First-principles data

- monoclinic ZrWSn2S8 (space group C2/m): PET-MAD-S 1.6 (machine-learned potential) mean atomic volume 23 Å3/atom
- trigonal CsK2I3 (space group P-3m1): DD-RSH-CAM theoretical band gap 6.4 eV
- orthorhombic Sr2PdO4 (space group Cmmm): vdW-DF3-opt1 me* 1.63 m₀
- tetragonal In2B2P3As (space group P-4m2): HSE12s second-order elastic constant C44 44.94 GPa, polycrystalline Poisson's ratio ν (Hill average) 0.284, Vickers hardness (empirical model) 7.767 GPa, polycrystalline longitudinal sound velocity 5.969 km s⁻¹, transverse acoustic velocity vT in polycrystalline form 3.280 km s⁻¹, Debye temperature from elastic constants 413.9 K
- tetragonal ScPd2Au (space group P4/mmm): r²SCAN mean density of states in a window of roughly ±0.2 eV centred on EF 0.192 states/eV per atom, avg. Fermi velocity vF 4.146 10⁵ m/s, polarization-averaged intraband plasma energy 2.808 eV, Drude ħω_p (ab-plane component) 2.783 eV, ħω_p,c 2.857 eV, direction-averaged ρλ 38.74 10⁻¹⁶ Ω m²
- Mg3ZnO4 (space group Pm-3m), -3% uniaxial strain along [111]: GLLB-SC theoretical Eg (direct) 5.341 eV
- ZnSe (space group P6222): optPBE-vdW theoretical band gap 0.4 eV [observed: ZnSe (zincblende, F-43m): band gap = 2.67 eV]
- Sc2SbTe (space group P4/mmm): SCAN+rVV10 ΔEf -1.2 eV per atom
- monoclinic ordered Sn0.25Ge0.75S (space group Pm), -1.2% isotropic strain within the (001) plane: HSE theoretical band gap 1.3 eV [observed: Sn0.25Ge0.75S (Pnma): band gap = 1.4 eV (nanostructure, diffuse reflectance)]
- tetragonal YRh2Sn (space group I4/mmm), [110]–[001] shear strain: +1.5%: HSE min. optical phonon freq. at Γ (imag. as negative) 123.4 cm-1
- tetragonal LiZn2AlO4 (space group I-42m): AM05 theoretical band gap 2.5 eV
- tetragonal Pt2Ni4AlGe5 (space group I4/mmm): r²SCAN+rVV10 ΔEf -0.1 eV per atom